First-principles data

Crystal  Space group  Case  Method  Remark  Result  experiment
NbO5Ta  I4mm  -  DFT-PBEsol  -  unit cell dimension a 5.231 Å; cell length c 9.585 Å; theoretical density 4.480 g cm⁻³; mean distance to the closest neighbouring atom 1.899 Å  -
CNTi2  P-3m1  uniaxial strain ε = +0.75% along [0001]  DFT-PBE  -  unit cell dimension a 2.986 Å; cell length c 5.179 Å; theoretical density 5.056 g cm⁻³; mean distance to the closest neighbouring atom 2.150 Å; shortest N–X distance (X in the first shell) 2.167 Å; d_max from N to its first coordination shell 2.167 Å  -
MoO6Te  Cmmm  -  PET-MAD-S 1.6 (machine-learned potential)  without LO-TO splitting  highest phonon wavenumber at q = 0 (without LO–TO splitting) 984 cm^-1  -
Si3Sn  P-4m2  -  revPBE  without LO-TO splitting  highest phonon wavenumber at q = 0 (without LO–TO splitting) 436 cm^-1  -
O3P2Y4  P-6m2  -  SevenNet-0+D3(BJ) (machine-learned potential)  -  c11 156.4 GPa; c12 79.68 GPa; c13 75.63 GPa; c33 181.4 GPa; c44 -12.62 GPa  -
AgBr6Rb2Sc  P4/mmm  P4/mmm atomic arrangement with 33% mixed pairs  TPSS  doubtful: it includes the strain energy of another functional's geometry  ΔE vs. Fm-3m order 43.89 meV/atom  -
AlNiO6Y2  R-3  (0001) biaxial strain, ε = +2%  DFT-PBEsol  -  atomic volume 10 A^3/atom  -
WC-type molybdenum mononitride  P-6m2  -  DFT-PBE  -  atomic volume 10 A^3/atom  MoN (P63mc): volume 10.01 Å³/atom (diffraction)
α-quartz silica  -  (0001) biaxial strain, ε = -0.5%  DFT-PBEsol  -  effective mass of electrons 0.50 m0  SiO2 (amorphous): electron mass 0.5 m_e (film, tunnelling effective mass, thermally grown thin oxide, Fowler-Nordheim tunnelling)
BaBi2Pd2  P4/mmm  -  DFT-PBEsol  -  N(E) within ~0.2 eV of E_F 0.492 states/eV per atom; Voigt–Reuss–Hill shear modulus 23.74 GPa; VRH Young's modulus 62.85 GPa; c11 104.5 GPa; c12 27.62 GPa; c13 43.30 GPa  -
AlB3N2P2  -  2D form  DFT-PBE  -  electron affinity 3.6 eV  -
GeSi3W2  I4_1md  uniaxial strain ε = -1% along [001]  DFT-r2SCAN  -  mean ε_trans 0.176 %  -
GaAl2N2P  P21  +3% uniaxial strain along [100], other dimensions held  GLLB-SC  -  effective mass of electrons 0.26 m0  -
GeSi4  C2  -  DFT-PBEsol  -  unit cell dimension a 12.24 Å; b-axis lattice constant 5.473 Å; cell length c 8.653 Å; theoretical density 2.998 g cm⁻³; mean distance to the closest neighbouring atom 2.360 Å; β angle of the conventional unit cell 135.0 deg  -
Ta2O5  Cmmm  +2% uniaxial strain along [010], other dimensions held  DFT-PBE  without LO-TO splitting  highest phonon wavenumber at q = 0 (without LO–TO splitting) 778 cm^-1  -
GaInTe2  -  2D form  HSEsol  doubtful  E_vac − E_VBM 5.9 eV  -
C4NbTi3  R-3m  (0001) biaxial strain, ε = +1%  MACE-MPA-0 (machine-learned potential)  -  strain energy per atom 3.652 meV/atom; average in-plane normal stress (+ tensile, − compressive) 5.454 GPa  -
nickel  Im-3m  -  DFT (LDA)  -  atomic volume 10 A^3/atom  Ni (Fm-3m): volume 10.94 Å³/atom (293 K, diffraction)
AlInMnNi  P4/mmm  (001) biaxial strain, ε = +3%  DFT-PBE  -  ε_zz (z normal to the (001) plane) -3.462 %  -
PbSn3Se8  Cmmm  -  DFT-PBEsol  -  unit cell dimension a 9.088 Å; b-axis lattice constant 9.172 Å; cell length c 8.112 Å; theoretical density 5.870 g cm⁻³; mean distance to the closest neighbouring atom 2.683 Å  -
K2Mn2O19Ti7  C2/m  -  DFT-r2SCAN  -  magnetic moment per atom 0.0 Bohr magnetons per atom  -
B6CoLu2Ni2  Cmmm  -  DFT-PBE  -  largest atomic spin magnetic moment 0.000 μ_B  -
AlN2Sc  P-6m2  in the unit cell of GaAlN2  GW (G₀W₀@PBEsol)  -  theoretical E_gap 3.1 eV  -
AuInSe2  P-4m2  -  DFT (LDA)  without LO-TO splitting  highest phonon wavenumber at q = 0 (without LO–TO splitting) 201 cm^-1  -
Ga2SeTe  R3m  -  MACE-MPA-0+D3(BJ) (machine-learned potential)  -  wavenumber of the lowest-lying optical phonon at the Brillouin zone centre (negative if imaginary) 51.17 cm^-1  -
copper indium telluride  R3m  (0001) biaxial strain, ε = +1.6%  PET-OMAD-S (machine-learned potential)  -  strain energy per atom 4.406 meV/atom; average in-plane normal stress (+ tensile, − compressive) 1.448 GPa  -
C5NbTa2Ti2  Imm2  -  PET-OMAD-S (machine-learned potential)  -  wavenumber of the lowest-lying optical phonon at the Brillouin zone centre (negative if imaginary) 110.5 cm^-1  -
fcc iron  Fm-3m  -  DFT-PBE  not the ground state; doubtful: the run may have ended in a false, metastable or unconverged electronic or spin state  magnetic moment per atom 1.1 Bohr magnetons per atom  Fe (fcc, Fm-3m): saturation moment per atom 2.5 μB (film, metastable fcc, epitaxial, high-spin, lattice constant 3.65 A)
GaN3ScY  P3m1  (0001) biaxial strain, ε = -1.5%  DFT-PBE  -  atomic volume 12 A^3/atom  -
Tl3I2Br  P-6m2  -  DFT-PBE  -  unit cell dimension a 4.802 Å; cell length c 12.88 Å; theoretical density 6.115 g cm⁻³; mean distance to the closest neighbouring atom 3.481 Å  -
galena (lead sulfide)  -  -  DFT-PBE  -  Voigt–Reuss–Hill shear modulus 30.40 GPa; VRH Young's modulus 76.61 GPa; c11 126.2 GPa; c12 16.72 GPa; c44 20.06 GPa; ν_VRH 0.260  shear modulus 33 GPa (cubic, 293 K, polycrystal average from single-crystal data), Young's modulus 83.3 GPa (galena, isotropic mean value for mineral), C11 127 GPa (rock salt, 300 K), C12 29.8 GPa (galena, single crystal, 298 K), C44 24.8 GPa (300 K), Poisson's ratio 0.27 (cubic, polycrystal, 293 K)
CdFe4O8Zn  F-43m  -  DFT-PBEsol  not the ground state  ΔH_f -1.2 eV atom⁻¹  -